crystal	symmetry	experiment	method	calculated band gap [eV]
rhombohedral As$_4$CdGa$_4$Se	R3m	-	hybrid DFT (HSE06)	1.11
monoclinic silver titanate	C2/c	-	TASK	2.19
delafossite CuGaO2	R-3m	band gap 2.55 eV (powder, optical absorption)	hybrid DFT (HSE06)	2.45
stannite Cu$_2$HgSiTe$_4$	I$\bar{4}$2m	-	hybrid DFT (HSE06)	0.85
Ag2CdSnTe4	I-42m	-	hybrid DFT (HSE06)	0.61
YNb6Sn6	P6/mmm	-	DFT (r2SCAN)	0.00
monoclinic In$_6$Se$_7$	P2$_1$/m	band gap 0.52 eV (thermal activation of intrinsic conductivity)	hybrid DFT (HSE06)	0.31
monoclinic aluminum niobate	C2/m	-	DD-RSH-CAM with spin-orbit coupling	6.64